Calculated properties

ordered Sn0.25Si0.75O2 [Fmm2], at a pressure of 4 GPa by WC => average volume per atom 19.2 Å^3/atom
RhIrO4 [Cmmm], (100) in-plane biaxial strain of +1% by DFT (PBE) => longest Ir–X distance (X = first-shell neighbor) 2.015 Å, relative change in the (100) interplanar spacing -0.467 %
cubic SrSnO3 [Pm-3m], at 5 GPa by DFT (PBEsol) => average volume per atom 13.0 Å^3/atom; vs experiment: SrSnO3 (Pnma) at ambient pressure: volume = 13.13 Å³/atom (diffraction)
TiTa [Cmmm] by DFT (PBE) => D(E_F) 1.866 states/eV per atom, mean Fermi speed 3.408 10⁵ m/s
Fe2PtNi9 [P4/mmm] by EAM (force field) => stiffness matrix element C44 116.6 GPa, VRH Poisson's ratio 0.323, longitudinal sound velocity v_l (polycrystalline) 5.111 km/s, polycrystalline shear wave velocity 2.614 km/s, Debye characteristic temperature from elastic data 390.2 K
L12 AuAg3 [Pm-3m] by r2SCAN meta-GGA (remark: doubtful: it includes the strain energy of another functional's geometry) => enthalpy of formation -0.05 eV/atom
ScGa3B3 [R3m], using the GdGa3B3 cell parameters by DFT (PBEsol) => D(E) averaged from about 0.2 eV below to about 0.2 eV above E_F 0.439 states/eV per atom
WVGe2 [Pmm2] by DFT (PBE) => D(E) averaged from about 0.2 eV below to about 0.2 eV above E_F 0.743 states/eV per atom, mean Fermi speed 3.516 10⁵ m/s